{"compound": "InSb₂S₄Cl", "space_group": "#12", "method": "revPBE", "remark": "it relaxed far from the starting structure", "volume [A^3/atom]": 33.9, "lab value": "volume 24.32 Å³/atom (293 K, diffraction)"}
{"compound": "tetragonal tin monoxide", "method": "HSE06", "calculated smallest valence-to-conduction band separation at the same k-point [eV]": 2.69, "lab value": "smallest direct gap 2.5 eV"}
{"compound": "chalcopyrite copper indium sulfide", "method": "vdW-DF2", "lattice parameter along the a axis [Å]": 5.745, "lattice constant c [Å]": 11.572, "lab value": "a = 5.528, c = 11.08 Å (chalcopyrite, 298 K)"}
{"compound": "rock-salt YbS", "space_group": "Fm-3m", "method": "revTPSS", "formation energy per atom [eV per atom]": -2.26, "lab value": "formation enthalpy -2.12 eV/atom (298 K)"}
{"compound": "chalcopyrite cadmium tin arsenide", "method": "RPBE", "volume [A^3/atom]": 30.5}
{"compound": "monoclinic lead chromate", "method": "HSEsol", "elastic constant C33 [GPa]": 61.0, "elastic constant C44 [GPa]": 27.7, "elastic constant C66 [GPa]": 18.1}
{"compound": "KSb5S8", "space_group": "Pc", "system": "on the r2SCAN+rVV10 structure", "method": "G0W0@r²SCAN, plus r²SCAN's shift by spin-orbit coupling", "calculated band gap Eg [eV]": 2.28, "lab value": "optical gap 1.82 eV (crystalline)"}
{"compound": "calcium fluoride (CaF₂)", "space_group": "#225", "method": "HSE06+D3", "remark": "without LO-TO splitting", "maximum zone-center phonon frequency (no LO-TO splitting) [1/cm]": 332, "lab value": "highest zone-centre phonon 323 cm⁻¹ (fluorite, single crystal, 300 K, Raman spectroscopy)"}
{"compound": "lithium thiogallate (LiGaS₂)", "space_group": "#33", "method": "PBE", "lattice parameter along the a axis [Å]": 6.598, "unit-cell edge length b [Å]": 7.930, "lattice constant c [Å]": 6.303, "lab value": "a = 6.519, b = 7.872, c = 6.238 Å (diffraction, on the paper's own axes)"}
{"compound": "ScOs2", "space_group": "P63/mmc", "method": "HSE06", "volume [A^3/atom]": 16.3}
{"compound": "gadolinium aluminate perovskite", "space_group": "#62", "method": "PBE", "formation energy per atom [eV per atom]": -3.25, "lab value": "formation enthalpy -1785 kJ/mol (perovskite, 298 K)"}
{"compound": "strontium gallate (SrGa₂O₄)", "space_group": "#14", "method": "r²SCANh", "ε∞": 3.06}